Simulation summary

Calculations on the hexagonal CdTe (101̄0) surface (thickness t = 12.1 Å) with PBE yield a theoretical energy gap of 1.21 eV. In experiments on CdTe (P63mc), the band gap is 1.47 eV (film, UV-Vis absorption). Calculations on the cubic AlAs (110) surface (thickness t = 12.0 Å) with HSE06@PBE yield a theoretical energy gap of 1.70 eV. Measurements on bulk AlAs (zincblende, F-43m) find a band gap of 2.15 eV (300 K, indirect). Calculations on the trigonal CdZn₂Mg₃O₆ (101̄0) surface in P31m, trigonal (thickness t = 10.0 Å) with HSEsol yield a theoretical energy gap of 3.30 eV. With r2SCAN, we obtain for cubic ordered Mg₀.₅Zn₀.₅Al₂Se₄ in F4̄3m, cubic a theoretical energy gap of 2.17 eV. Calculations on a two-dimensional crystal of rhombohedral AgP₂BiSe₆ in R3̄, rhombohedral (layer count 1) with HSE06@PBE yield a theoretical energy gap of 2.53 eV. As measured, bulk AgP2BiSe6 (R-3) has a band gap of 1.4 eV (powder, 295 K, diffuse reflectance). With HSE06@PBE, we obtain for monoclinic Al₃PAsSb in Cm, monoclinic a theoretical energy gap of 1.48 eV. With HSE06, we obtain for the rhombohedral MgSrSeTe (112̄0) surface in R3m, rhombohedral (thickness t = 6.5 Å) a theoretical energy gap of 2.52 eV. Calculations on the tetragonal ZnSrNF (100) surface in P4/nmm, tetragonal (thickness t = 3.7 Å) with AM05 yield a theoretical energy gap of 1.16 eV.